DFT results

DFT (LDA) predicts that O replacing N (O_N) in hafnium tantalum nitride (HfTaN2) [P-6m2] (site fraction 1/18) has a density of states within about 0.4 eV of the Fermi energy of 0.316 states/eV per atom.
DFT-r2SCAN gives tungsten vanadium oxide (WVO4) [P2_1] a formation energy from the elements of -2.37 eV per atom.
DFT-PBE predicts that a (11-20)-oriented surface of indium aluminum oxide (InAlO3) [R3m] (9.8-Å-thick slab) has an ionization potential (IP) of 5.74 eV.
DFT-r2SCAN predicts that rh-In2O3 (0001) (9.8-Å-thick slab) has an electron affinity of 4.60 eV. Experiment gives In2O3 (Ia-3) an electron affinity of 4.3 eV.
DFT-HSE06 gives a (110) film of ThSiO4 (about 13 Å thick, with Se for the outermost O) a calculated E_g of 2.66 eV.
HSE06@PBE gives rocksalt ClLi (1 1 0) [Fm-3m] (16.1-Å-thick slab) an ionization potential (IP) of 7.67 eV.
PBE+D3 gives chalcopyrite As2MgSi a formation energy from the elements of -0.34 eV per atom.
revPBE+D3(BJ) gives Al2AsSb [P-4m2] (remark: doubtful: it includes the strain energy of another functional's geometry) a ΔE_mix vs. F-43m AlSb and F-43m AlAs of 31.76 meV atom⁻¹.
DFT-PBEsol gives a neutral In-on-Sc antisite defect (In_Sc) in scandium indium aluminum nitride (ScInAl2N4) [P3m1] (32 atoms per supercell, pure elements as reference) a formation enthalpy of 3.64 eV.
DFT-PBEsol gives zirconium vanadium sulfide (ZrVS4) [Pc] a largest single-site spin moment (m_max) of 1.098 μB.
revPBE predicts that rutile O2Ti (0 0 1) (7.4-Å-thick slab) has an ionization potential (IP) of 5.52 eV. Experiment gives it an ionisation energy of 7.36 eV (single crystal, (001) face, photoelectron spectroscopy).
DFT-r2SCAN gives F substituting for O in CsAlO2 [Fd-3m] (1 in 16) a calculated largest E_g near the Fermi energy of 5.098 eV and a calculated HOMO-LUMO gap of 0.000 eV.